SevenNet-l3i5 (machine-learned potential) gives an atomically thin sheet of WNbSe$_{4}$ (strained +0.5% along both in-plane axes) a strain energy per atom of 0.576 meV/atom and an avg. in-plane σ$_{2D}$ (tension > 0) of 0.552 N/m.
rigid-ion Morse (force field) predicts that ordered Ca$_{0.5}$Sr$_{0.5}$ZrO$_{3}$ [P4/mmm] (under 5 GPa) has a volume of 13.8 Å^3/atom.
DFT-PBEsol predicts that HfZrN2 [P4/mmm] has a bulk modulus of 280 GPa.
DFT-PBEsol gives dipotassium hexachlorotungstate [Fm-3m] a D(E) averaged from about 0.2 eV below to about 0.2 eV above E$_{F}$ of 1.041 states/eV per atom.
DFT-PBEsol predicts that PdPtIr$_{2}$Si$_{4}$ [Pm] has a D(E) averaged from about 0.2 eV below to about 0.2 eV above E$_{F}$ of 0.147 states/eV per atom.
DFT-r2SCAN predicts that ordered ZnS$_{0.5}$Se$_{0.5}$ [P3m1] (under biaxial strain of +2% in the (0001) plane, other dimensions fixed) has a lowest zone-centre optic mode frequency (negative when imaginary) of 65.55 cm^-1.
As measured, unstrained Li3AlH6 (R-3) has a volume of 8.94 Å³/atom (diffraction). DFT-PBEsol predicts that alpha-trilithium hexahydroaluminate ([0001] axis strained uniaxially by +2%) has a volume of 8.6 Å^3/atom.
LDA+SOC predicts that NbSSe [P63mc] (on the lattice of MoSSe) has a D(E) averaged from about 0.2 eV below to about 0.2 eV above E$_{F}$ of 0.901 states/eV per atom.
DFT-r2SCAN predicts that GeSiN$_{2}$O [Cm] (under biaxial strain of -1.5% in the (100) plane) has a theoretical bandgap energy of 4.44 eV.
In experiments on unstrained NbLaBa2O6 (C2/m), the volume is 16.10 Å³/atom (diffraction). DFT-PBE gives NbLaBa$_{2}$O$_{6}$ [C2/m] (under biaxial strain of -1% in the (100) plane) a volume of 16.3 Å^3/atom.
DFT (LDA) gives V$_{3}$HfSi$_{4}$ [Pm] (same cell size and shape as HfTi$_{3}$Si$_{4}$) a D(E) averaged from about 0.2 eV below to about 0.2 eV above E$_{F}$ of 0.795 states/eV per atom.
rVV10 predicts that TaWTe$_{4}$ [P-3m1] has a calculated density of 8.824 g cm⁻³, an average nearest-neighbour interatomic distance of 2.802 Å, a unit-cell parameter a of 3.664 Å, a cell parameter along the c axis of 28.34 Å and an average of the 3 shortest interatomic distances from the Te site of 2.802 Å.